First-principles data

[r2SCAN meta-GGA] Hf2TiN4 [I-42d, #122]: calculated energy gap = 0.74 eV
[HSE06 hybrid DFT] Ba2CaC6O6N6 [R-3]: calculated energy gap = 6.03 eV
[r2SCAN+U+rVV10] CoSnNbO6 [P-31c]: calculated energy gap = 2.18 eV
[r2SCAN0] Li2MgCl4 [Imma, #74]: calculated energy gap = 8.07 eV
[HSE06 hybrid DFT] phenacite-type germanium nitride: calculated energy gap = 3.70 eV
[HSE06 hybrid DFT] terbium ruthenate pyrochlore (remark: 4f levels left out): calculated energy gap = 1.57 eV
[r2SCAN+rVV10] MoP [P-6m2]: calculated energy gap = 0.00 eV; vs expt.: band gap 0 eV (a metal, no gap)
[r2SCAN meta-GGA] Mn2Co3Ge [R-3m, #166]: calculated energy gap = 0.00 eV
[HSE06 hybrid DFT] Ca2TeBr2 [P-3m1, #164]: calculated energy gap = 3.39 eV
[r2SCAN meta-GGA] WGa [Fd-3m, #227]: calculated energy gap = 0.00 eV
[r2SCAN+U+rVV10] Sn3VO5 [P4mm, #99]: calculated energy gap = 1.31 eV
[HSE06 hybrid DFT] InPaO4 [P2/c, #13]: calculated energy gap = 4.65 eV
[r2SCAN+rVV10] rhombohedral nickel selenide: calculated energy gap = 0.00 eV
[HSE06 hybrid DFT] YScAl2O3N2 [Cmcm]: calculated energy gap = 2.97 eV
[r2SCAN meta-GGA] InAl3N4 [Cm]: calculated energy gap = 2.78 eV
[HSE06 hybrid DFT] Nd6TcO12 [R-3] (remark: 4f levels left out): calculated energy gap = 1.63 eV
[r2SCAN+rVV10] Cu3Si2Bi3 [P1, #1]: calculated energy gap = 0.00 eV
[HSE06 hybrid DFT] NaBaAlWO6 [P63mc]: calculated energy gap = 3.86 eV
[r2SCAN meta-GGA] LiB5O2N4 [P-4m2]: calculated energy gap = 5.31 eV
[r2SCAN+rVV10] Cd3Pt(OH)6F2 [C2/m, #12]: calculated energy gap = 2.06 eV
[r2SCAN meta-GGA] LaMg3N3 [Pnma], no spin: calculated energy gap = 2.40 eV
[HSE06 hybrid DFT] ordered Sc0.5Al0.5NbN2 [P-3m1, #164]: calculated energy gap = 0.93 eV
[r2SCAN meta-GGA] LiTa12O12 [Im-3m]: calculated energy gap = 0.00 eV
[r2SCAN meta-GGA] ZnPtO2 [P3m1]: calculated energy gap = 0.00 eV
[GW (G₀W₀@r2SCAN)] RbSrSi2NH6F22 [P1, #1]: calculated energy gap = 10.90 eV
[HSE06 hybrid DFT] Zr3Ni4Bi4 [P-43m, #215]: calculated energy gap = 0.64 eV
[HSE06 hybrid DFT] Zn2AuInO4 [R3m]: calculated energy gap = 1.16 eV
[r2SCAN meta-GGA] gallium oxide (Ga2O3) [C2/c, #15]: calculated energy gap = 2.84 eV; vs expt.: Ga2O3 (beta, monoclinic, C2/m): band gap 4.6 eV (powder, 300 K, diffuse reflectance)
[GW (G₀W₀@r2SCAN)] ordered Cs0.5Li0.5Si [Fd-3m, #227], start: r²SCAN: calculated energy gap = 1.59 eV
[HSE06 hybrid DFT] calcium selenate (CaSeO4) [P-43m, #215]: calculated energy gap = 5.80 eV
[r2SCAN meta-GGA] U2TiC2 [C2, #5]: calculated energy gap = 0.00 eV
[r2SCAN+U] Cu2MnFeO4 [P-1, #2]: calculated energy gap = 1.12 eV